Calculated properties

At the LAK level, TiIn in P4/mmm (-0.75% uniaxial deformation along [100]) shows a density of states within about 0.2 eV of the Fermi level of 0.643 states/eV per atom and a mean Fermi velocity of 4.434 10⁵ m/s. At the PET-OMAD-S (machine-learned potential) level, CsCl-type ZrRu (-1.2% (001) biaxial strain) shows a lowest optical phonon at the zone centre (negative if imaginary) of 187.1 cm⁻¹. According to PET-MAD-S 1.6 (machine-learned potential), ZrSiCSn in P3m1 (remark: without LO-TO splitting) has a highest zone-center phonon of 894 cm-1. At the HSE06@PBE level, LaY2LuO6 in Cm shows a calculated band gap of 5.44 eV. According to rev-vdW-DF2, a sheet of WMo3SeTe7 (remark: doubtful) has a work function of 4.54 eV. In experiments on MoP (P-6m2) at ambient pressure, a = 3.223, c = 3.191 Å (diffraction) and the density is 7.34 g/cm³. At the DFT-PBE level, MoP in P-6m2 (at 5 GPa) shows a lattice constant a of 3.213 Å, a lattice constant c of 3.181 Å, a density of 7.413 g/cm³, a mean distance to the nearest neighbour of 2.443 Å, a shortest distance from Mo to its first shell of neighbours of 2.443 Å and a longest distance from Mo to its first shell of neighbours of 2.443 Å. According to DFT-PBE, Pb4S3Se in R-3m has a lattice constant a of 4.285 Å, a lattice constant c of 41.99 Å, a density of 7.491 g/cm³, a mean distance to the nearest neighbour of 3.020 Å, a shortest distance from S to its first shell of neighbours of 3.009 Å and a longest distance from S to its first shell of neighbours of 3.012 Å. At the HSE03 level, an ultrathin sheet of WMoS4 (ε_yy = +3%, other strain components zero, y in-plane and ⊥ shortest lattice vector) shows a calculated band gap of 1.95 eV. According to optB88-vdW, HfTiNb2N4 in Pmm2 has a density of states within about 0.2 eV of the Fermi level of 0.449 states/eV per atom. According to GFN1-xTB (tight binding), SnSi4Ge5 in I-4m2 (+2% uniaxial deformation along [001]) has an energy relative to the unstrained cell of 2.029 meV/atom and a uniaxial stress, positive in tension of 1.386 GPa. At the DFT-PBEsol level, La8N4S3Se3 in Pm (-2.25% biaxial strain in the (001) plane, other dimensions held) shows a mean distance to the nearest neighbour of 2.537 Å, a shortest distance from N to its first shell of neighbours of 2.315 Å and a longest distance from N to its first shell of neighbours of 2.393 Å. According to DFT-PBE, MgZnCu in Imma (+2.4% uniaxial deformation along [100]) has a density of states within about 0.2 eV of the Fermi level of 0.258 states/eV per atom and a uniaxial stress, positive in tension of 2.926 GPa. At the PET-OMat-S (machine-learned potential) level, MnCoC2O6 in R-3 (-0.75% (0001) biaxial strain) shows an energy relative to the unstrained cell of 0.838 meV/atom and a mean in-plane stress, positive in tension of -1.793 GPa. At the DFT-PBE level, HfZrSiGe in Pmma (at the lattice parameters of HfTiSiGe) shows a density of states within about 0.4 eV of the Fermi level of 0.448 states/eV per atom. At the DFT (LDA) level, WHfCSi in R3m (remark: doubtful) shows a density of states within about 0.2 eV of the Fermi level of 0.297 states/eV per atom. At the PET-OMAD-S (machine-learned potential) level, HfO2 in C2/m (+1.6% (100) biaxial strain) shows an energy relative to the unstrained cell of 6.258 meV/atom and a mean in-plane stress, positive in tension of 4.350 GPa.